formula & space group & system & theory & remark & result & lab value \\
\hline
elpasolite Cs$_2$NaInCl$_6$ & - & - & optB88-vdW & - & mean electron mass 0.44 electron masses & - \\
NiCl$_2$ & P$\bar{3}$m1 & - & rev-vdW-DF2 & - & volume 19 Å³ per atom & NiCl2 (R-3m): volume 20.31 Å³/atom (diffraction) \\
Nb$_5$C$_2$N$_3$ & R$\bar{3}$m & biaxially strained by +2.4% in the (0001) plane & rSCAN & - & computed band gap 0.0 eV & - \\
Ni$_4$Si$_3$Ge & Pm & biaxially strained by -3.6% in the (010) plane & DFT-PBEsol & - & computed band gap 0.0 eV & - \\
ScNbH$_2$ & Pmmm & - & DFT-PBE & - & longest distance from Nb to its first shell of neighbours 1.928 Å & - \\
PtP2SnSe6 & C2 & -1% uniaxial strain along [001] & rev-vdW-DF2 & - & longest distance from Sn to its first shell of neighbours 3.269 Å; mean transverse strain 0.149 % & - \\
rock-salt SnTe & - & - & HSE03 & doubtful: the gap is so narrow that the bands may be crossed or inverted & computed band gap 0.1 eV & band gap 0.18 eV (NaCl type, 300 K) \\
cubic SrHfO$_3$ & - & - & GW (G0W0 from LDA) & - & computed smallest direct gap 6.137 eV & SrHfO3 (Pnma): band gap 6.1 eV (film, spectroscopic ellipsometry) \\
Mn$_3$Pt$_{12}$Al & P$\bar{6}$m2 & - & DFT-PBE & - & net moment 0.7 μB per atom & - \\
Cu$_3$In$_2$AlO$_6$ & C2/m & under uniaxial strain of +1.5% in the [001] direction & DFT-PBE & - & energy relative to the unstrained cell 0.777 meV/atom; uniaxial stress, positive in tension 1.440 GPa & - \\
CuAlCr$_4$S$_8$ & F$\bar{4}$3m & at a pressure of 4 GPa & PET-OMat-S (machine-learned potential) & - & volume 17 Å³ per atom & - \\
Ni$_4$TiGeO$_8$ & F$\bar{4}$3m & - & rigid-ion Morse (force field) & not the ground state & volume 10 Å³ per atom & - \\
WMoS3Se & P3m1 & +2% biaxial strain in the (0001) plane & PBE+D3(BJ) & - & computed smallest direct gap 1.359 eV & - \\
HfZrTi2O8 & C222 & -1.5% biaxial strain in the (001) plane & PBEsol+U & - & volume 13 Å³ per atom & - \\
fcc Ru & - & - & SevenNet-0 (machine-learned potential) & - & volume 14 Å³ per atom & Ru (P63/mmc): volume 13.57 Å³/atom (diffraction) \\
InAl$_2$NP$_2$ & I$\bar{4}$m2 & - & DFT-PBE & - & density 3.732 g/cm³; mean distance to the nearest neighbour 2.220 Å; lattice constant a 3.762 Å; lattice constant c 15.39 Å; mean distance from the P site to its 4 nearest neighbours 2.418 Å & - \\
Ba$_2$YNbO$_6$ & Fm$\bar{3}$m & biaxially strained by +1.5% in the (001) plane & DFT-PBEsol & doubtful & hole mass (harmonic mean over directions) 1.457 m_e & - \\
Rb$_2$CaHfSe$_4$ & C2/m & under uniaxial strain of +3.6% in the [100] direction & HSE06@PBE & - & computed band gap 1.9 eV & - \\
Sr$_2$TiSnO$_6$ & Fm$\bar{3}$m & under uniaxial strain of -1.6% in the [110] direction & PET-OMat-S (machine-learned potential) & - & energy relative to the unstrained cell 2.384 meV/atom; uniaxial stress, positive in tension -3.665 GPa & - \\
MgSn$_5$O$_6$ & P4mm & - & revPBE & doubtful: it includes the strain energy of another functional's geometry & energy of formation -1.3 eV per atom & - \\
Ge$_3$SiO$_8$ & P2/m & +2% biaxial (100) strain at constant perpendicular cell length & GW (G0W0 from PBE) & - & computed smallest direct gap 3.861 eV & - \\
Cs$_2$LiGaCl$_6$ & P4/mmm & - & DFT-PBE & - & energy of formation -1.6 eV per atom & - \\
La2O2Se & P-3m1 & - & PET-OMAD-S (machine-learned potential) & - & volume 20 Å³ per atom & volume 20.44 Å³/atom (diffraction) \\
Hf$_2$CoNi$_3$Si$_4$ & C222 & - & PW91 & doubtful: the smearing may have much effect on the result & net moment 0.1 μB per atom & - \\
Sn3SSe2 & P-3m1 & at 4.5 GPa & MACE-MPA-0 (machine-learned potential) & - & lowest optical phonon at the zone centre (negative if imaginary) 65.56 cm⁻¹ & - \\
RbCaInP$_2$ & P$\bar{4}$m2 & - & DFT-PBE & - & volume 35 Å³ per atom & - \\
Sc$_2$InAlN$_4$ & P3m1 & - & DFT-PBEsol & - & lowest optical phonon at the zone centre (negative if imaginary) 83.70 cm⁻¹; mean electronic relative permittivity 6.453 & - \\
MgCd$_3$S$_2$Se$_2$ & Amm2 & - & DFT-HSE06 & - & computed smallest direct gap 2.241 eV & - \\
4H-ZnS & - & - & vdW-DF-C09 & without LO-TO splitting & top optical phonon 344 cm⁻¹ & ZnS (F-43m): highest zone-centre phonon 277 cm⁻¹ (Raman scattering at room temperature) \\
LuAlTa$_2$O$_8$ & P2 & - & revPBE & - & volume 12 Å³ per atom & - \\
HfCo$_6$Ge$_6$ & P6/mmm & - & SevenNet-l3i5 (machine-learned potential) & - & volume 13 Å³ per atom & - \\
NbMoSe$_2$S$_2$ & P3m1 & - & PBE+D3(BJ) & - & density of states at the Fermi level 0.498 states/eV per atom & - \\